Calculated properties

With DFT (PBEsol), we obtain for Ir2PtNiSi4 (No. 6) (+2.4% (100) biaxial strain) a lattice parameter a of 5.241 Å, a lattice constant b of 3.582 Å, a lattice parameter c of 6.125 Å, a mass per unit volume of 10.84 g/cm^3, an average distance from each atom to its closest neighbor of 2.401 Å and a smallest first-neighbour distance of platinum of 2.403 Å. Calculations on selenium monobromide (No. 41) (pressurized to 4 GPa) with HSE06@PBE yield a calculated direct gap Eg,dir of 1.783 eV. With PBEsol+D3(BJ), we obtain for bismuth(III) sulfide (No. 166) (uniaxial strain ∥ [11-20]: +2%, transverse dimensions constant) a strain energy of 3.268 meV atom⁻¹ and a σ_uniaxial (tensile > 0) of 2.113 GPa. Calculations on GaAl2P3 (No. 9) (+1.2% (010) biaxial strain) with GFN1-xTB (tight binding) yield a strain energy of 2.707 meV atom⁻¹ and a mean in-plane stress (negative in compression) of 1.658 GPa. Calculations on ordered In0.75Ga0.25Se0.5S0.5 (No. 156) (-3% (0001) biaxial strain) with PBE+D3(BJ) yield a calculated E_gap of 1.11 eV. With DFT (PBE), we obtain for ZrRuCoSi2 (I-4m2) a cell volume per atom of 14.7 Å3/atom. Calculations on ordered SrZr0.5Ti0.5O3 (No. 87) ((001) plane strained biaxially by +1.5%, remaining dimensions unchanged) with DFT (PBE) yield a strain energy of 5.629 meV atom⁻¹ and a mean in-plane stress (negative in compression) of 4.806 GPa. Calculations on LiCuH2 (No. 123) with vdW-DF (remark: without LO-TO splitting) yield a highest phonon wavenumber at q = 0 (without LO–TO splitting) of 1349 cm^-1. Calculations on LiCu7O4 (No. 12) with HSE06 hybrid DFT yield a calculated direct gap Eg,dir of 2.436 eV. Calculations on GaBN2 (No. 189) (pressurized to 2 GPa) with rev-vdW-DF2 yield a calculated direct gap Eg,dir of 2.201 eV. With DFT (PBEsol), we obtain for Nb7Co6 (R-3m) (-1% uniaxial strain along [0001]) a cell volume per atom of 13.7 Å3/atom. Calculations on MgZr2N3I (No. 123) with DFT (PBEsol) yield a lattice parameter a of 3.168 Å, a lattice parameter c of 10.58 Å, a mass per unit volume of 5.875 g/cm^3 and an average distance from each atom to its closest neighbor of 2.299 Å. When unstrained GeO2 (P42/mnm) is measured, the volume is 9.23 Å³/atom (diffraction). Calculations on rutile germania (-1% (001) biaxial strain) with LAK yield a cell volume per atom of 9.5 Å3/atom. As measured, unstrained SrCoO3 (Pm-3m) has a volume of 11.23 Å³/atom (diffraction). Calculations on cubic perovskite SrCoO3 (Pm-3m) (-1% biaxial strain in the (111) plane) with DFT (PBEsol) yield a cell volume per atom of 10.7 Å3/atom. With MACE-MPA-0 (machine-learned potential), we obtain for Pb2ZrHfO6 (R3m) a K0 of 126 GPa. Experiment gives unstrained AlP (F-43m) a smallest direct gap of 3.6 eV (298 K). Calculations on B3 aluminum phosphide (at the lattice parameters of GaP) with PBE0@PBE yield a calculated direct gap Eg,dir of 5.204 eV. Measurements on unstrained BaTiO3 (tetragonal, P4mm) find a smallest direct gap of 3.13 eV (single crystal, 298 K, from k^2 extrapolation, optical absorption edge). With GW (G0W0@PBE), we obtain for BTO (No. 38) (-2.4% (001) biaxial strain) a calculated direct gap Eg,dir of 3.913 eV. With SCAN, we obtain for K2Be2AsBi (No. 187) a cell volume per atom of 25.9 Å3/atom. With MACE-MPA-0 (machine-learned potential), we obtain for Pb3HfTi2O9 (No. 164) (-3% (10-10) biaxial strain) a cell volume per atom of 12.8 Å3/atom. With PET-OMat-S (machine-learned potential), we obtain for NiPd (No. 187) a G_VRH of 55.28 GPa, a Hill Young's modulus EH of 150.3 GPa, a C11 of 259.1 GPa, a C12 of 142.5 GPa, a C13 of 130.4 GPa and a C33 of 286.1 GPa. Calculations on Sc2S2Se (P-3m1) with RPBE yield a calculated direct gap Eg,dir of 1.642 eV. Calculations on rutile MoO2 (P42/mnm) (at 5 GPa, started as P-421m) with PET-OMat-S (machine-learned potential) yield an enthalpy difference with respect to the rutile structure of 0.000 meV atom⁻¹. Calculations on PbSrTi2O6 (Fm-3m) (-2% uniaxial strain along [001]) with AM05 yield a calculated direct gap Eg,dir of 1.866 eV. With SevenNet-l3i5 (machine-learned potential), we obtain for LaYTi2O6 (Pm) (remark: doubtful: it relaxed to a cell whose proportions differ from the given one's by over 8%) a cell volume per atom of 13.5 Å3/atom. Calculations on FeMn2CGe (No. 123) (at the lattice parameters of FeMn2CSn) with DFT (PBEsol) yield a calculated E_gap of 0.00 eV. Calculations on ordered Na0.5Li0.5TaS3 (No. 65) with TPSS yield a ΔHf of -0.89 eV/atom. With DFT (PBEsol), we obtain for ordered Si2.5Ge0.5N4 (No. 6) (-2.4% (100) biaxial strain) a d_max from Ge to its first coordination shell of 1.828 Å and a (100) out-of-plane strain of 1.824 %. With CHGNet 0.3.0 (machine-learned potential), we obtain for stishovite (silica) (sheared by +3.6% between the [001] and [100] axes) a strain energy of 6.190 meV atom⁻¹ and a shear stress σs of 6.875 GPa. With DFT (PBE), we obtain for Li6MgO4 (No. 186) a cell volume per atom of 9.3 Å3/atom. Calculations on CaZrFe4 (No. 216) with DFT (PBEsol) yield a near-Fermi-level density of states (DOS, window half-width ≈ 0.2 eV) of 0.756 states/eV per atom, a degree of spin polarisation around EF of 15.66 % and a largest single-site spin moment (m_max) of 1.643 μB. With PW91, we obtain for BaGa2H2 (No. 164) a calculated E_gap of 0.00 eV. With HSE06@PBE, we obtain for WSeTe (P-6m2) a calculated direct gap Eg,dir of 1.069 eV.